Computed values

When NbW3S4Se4 [P-6m2] is calculated with r2SCAN+rVV10, the density of states within about 0.4 eV of the Fermi level is 0.208 states/eV per atom. We ran PBEsol+DMFT on Li2GaMnSe4 [P2/m] and found that its largest lasting moment of a d shell in the paramagnet is 3.996 μB and its largest instantaneous moment of a d shell is 4.111 μB. When Ni3Sn4 [C2/m] is calculated with LDA, the density of states within about 0.2 eV of the Fermi level is 0.433 states/eV per atom. When Zr3Ru3Si2Ge [P-62m] (ordered P-62m structure with 42% unlike-atom pairs) is calculated with HSE06 (remark: doubtful: it includes the strain energy of another functional's geometry), the energy relative to the P-62m order with 50% unlike pairs is -53.57 meV/atom. We ran HSE06 on VCu3 [Fm-3m] and found that its calculated band gap is 0.00 eV. When KSbF6 [R-3] is calculated with HISS, the calculated smallest direct gap is 9.117 eV, the hole mass (harmonic mean over directions) is 5.357 m_e, the shear modulus (Hill average) is 5.46 GPa, the Young's modulus (Hill average) is 14.29 GPa, the elastic constant C11 is 22.52 GPa and the elastic constant C12 is 11.80 GPa. We ran PBEsol+DMFT on MnFeIr2Co2In2 [P-4m2] (ordered P-4m2 structure with 67% unlike-atom pairs) and found that its largest lasting moment of a d shell in the paramagnet is 3.792 μB and its largest instantaneous moment of a d shell is 3.921 μB. We ran SOGGA on W3Co2Al3 [P-62m] (ε_biax = -1.2% in the (11-20) plane) and found that its volume is 13.9 Å³ per atom. When fcc Ir [Fm-3m] (applied [110]–[001] shear of +3%) is calculated with r2SCAN-L, the density of states within about 0.2 eV of the Fermi level is 0.990 states/eV per atom, the mean Fermi velocity is 7.376 10⁵ m/s, the energy relative to the unstrained cell is 10.23 meV/atom and the shear stress is 7.558 GPa. We ran GGA-PBEsol on Fe4Pd4Pt5 [I4/m] and found that its volume is 14.0 Å³ per atom. We ran GGA-PBEsol on TaMnIr2 [Pmmm] (at p = 4 GPa) (remark: not the ground state) and found that its magnetic moment is 0.00 μB per atom. We ran HSE06 on black orthorhombic CsPbI3 (ε_biax = +1.5% in the (001) plane) and found that its volume is 48.4 Å³ per atom. Experiment gives unstrained CsPbI3 (Pnma) a volume of 44.39 Å³/atom (293 K, diffraction). When Pd2CuAl [Fm-3m] is calculated with GGA-PBEsol, the volume is 13.4 Å³ per atom. We ran MACE-MPA-0 (machine-learned potential) on Ir2Ni4Ga2C [P4/mmm] and found that its bulk modulus is 191 GPa. We ran r²SCAN on HfNb2Si2C5 [P3m1] and found that its density of states within about 0.2 eV of the Fermi level is 0.332 states/eV per atom. We ran MACE-MPA-0 (machine-learned potential) on MnCo4Ni4 [I4/mmm] and found that its bulk modulus is 178 GPa. When Mg2Cd5Te7 [R3m] (ε_biax = +0.75% in the (0001) plane) is calculated with HSE06, the lattice constant a is 4.657 Å, the lattice constant c is 78.63 Å, the density is 5.072 g/cm³, the mean distance to the nearest neighbour is 2.828 Å, the shortest distance from Cd to its first shell of neighbours is 2.842 Å and the longest distance from Cd to its first shell of neighbours is 2.849 Å. We ran r²SCAN on CdAl2B6 [P6/mmm] and found that its formation energy is 0.21 eV per atom. We ran GGA-PBEsol on Pb3Hg2S4Se [I-4m2] and found that its electron effective mass is 0.69 electron masses. When Ag2AuGa4 [C2/m] is calculated with optB88-vdW (remark: doubtful: it includes the strain energy of another functional's geometry), the formation energy is -0.02 eV per atom. When Ba2ZnAl [Imm2] is calculated with SCAN+rVV10, the mean Fermi velocity is 3.822 10⁵ m/s. We ran HSE06 on Sr2BiI [R-3m] (ordered P2/m structure with 50% unlike-atom pairs) (remark: doubtful: it includes the strain energy of another functional's geometry) and found that its energy relative to the R-3m order is -0.003 meV/atom. We ran HSE06 on BaZnPbGa2 [Imm2] (remark: without LO-TO splitting) and found that its highest zone-center phonon is 199 cm⁻¹. When NaCd2InS4 [Fmm2] is calculated with B1WC, the median energy of the optical transitions is 6.765 eV. When Cu2InGaS4 [I-42m] (at 3 GPa) is calculated with TASK, the hole mass (harmonic mean over directions) is 0.483 m_e. We ran RS-DDH on CH8N4O4Te [P-1] (ε_biax = +1% in the (100) plane) and found that its calculated smallest direct gap is 6.215 eV. We ran r²SCAN on BaTaP2 [R-3m] and found that its density is 7.046 g/cm³, its mean distance to the nearest neighbour is 2.718 Å, its lattice constant a is 3.789 Å, its lattice constant c is 21.62 Å and its mean distance from the Ta site to its 6 nearest neighbours is 2.583 Å. We ran HSE06+D3 on 2H β-GaSe (+1% uniaxial deformation along [0001], cell otherwise fixed) and found that its calculated band gap is 2.01 eV. As measured, unstrained GaSe (P63/mmc) has a band gap of 2.0 eV. When Al5InSb2As4 [P3m1] is calculated with GGA-PBEsol, the electron effective mass is 0.07 electron masses. We ran r2SCAN+D3(BJ) on TaRe3S5Te3 [Pm] and found that its formation energy is -0.51 eV per atom. When AlTe3 [Cmcm] is calculated with rev-vdW-DF2, the density of states within about 0.2 eV of the Fermi level is 0.426 states/eV per atom. We ran HSE06 on Mg2Cd5STe6 [Cm] (uniaxial strain ∥ [010]: +2%) and found that its calculated smallest direct gap is 1.819 eV.